Calculated properties

compound; symmetry; case; method; remark; theoretical VBM–CBM gap [eV]; measured
hexagonal lanthanum oxide; -; under biaxial strain of -2% in the (0001) plane; PBE0@PBE; doubtful: the step to a band edge, which was taken from another method's bands, may not hold here; 6.49; unstrained La2O3 (P-3m1): band gap 6.0 eV (approximate)
KMnH3; Pm-3m; spins alternating (001) planes; GGA-PBEsol; -; 0.00; -
galena (PbS); Fm-3m; +2.4% uniaxial strain along [111]; GW (G0W0 from PBE); -; 0.65; unstrained PbS (galena, Fm-3m): band gap 0.4 eV
indium phosphide; R-3m; under 12 GPa; PBEsol+D3; -; 0.27; InP (F-43m) at ambient pressure: band gap 1.41 eV (direct)
Ga2AlAs2Sb; I-4m2; -; GW (G0W0 from PBE); -; 0.85; -
zirconium tantalum carbide (ZrTa7C8); P2/m; -; LDA; -; 0.00; -
ZrPtS2Se2; P-3m1; shear strain of +2.25% between the [1-100] and [11-20] directions; optB88-vdW; -; 0.00; -
SnGeO4; Cmmm; -; PBE0@PBE; -; 3.16; -
FeB-type hafnium monosilicide; -; uniaxial [100] strain of -2%; r²SCAN; -; 0.00; -
molybdenum rhenium sulfide (Mo3ReS8); P-6m2; under 1.5 GPa; r²SCAN; -; 0.00; -
indium gallium aluminum nitride (InGaAlN3); Cm; -; RPBE; -; 1.31; -
VS2; Pa-3; +2% biaxial strain in the (001) plane; GGA-PBE; -; 0.00; -
Mo5B2Si; I4/mcm; +1.2% biaxial strain in the (001) plane; GGA-PBEsol; -; 0.00; unstrained Mo5B2Si (I4/mcm): band gap 0 eV (a metal, no gap)
4H-SiC; P63mc; -1.5% biaxial strain in the (0001) plane; HSE06@PBE; -; 3.08; unstrained SiC (4H, P63mc): band gap 3.2 eV (298 K)
Ge2Si; P3m1; [11-20] axis strained by +1.5%, remaining dimensions unchanged; HSE06@PBE; doubtful: the k-points may have missed a band edge, or a crossing of bands; 0.90; -
GeSi4C5; P3m1; +0.5% biaxial strain in the (0001) plane; GGA-PBE; -; 1.43; -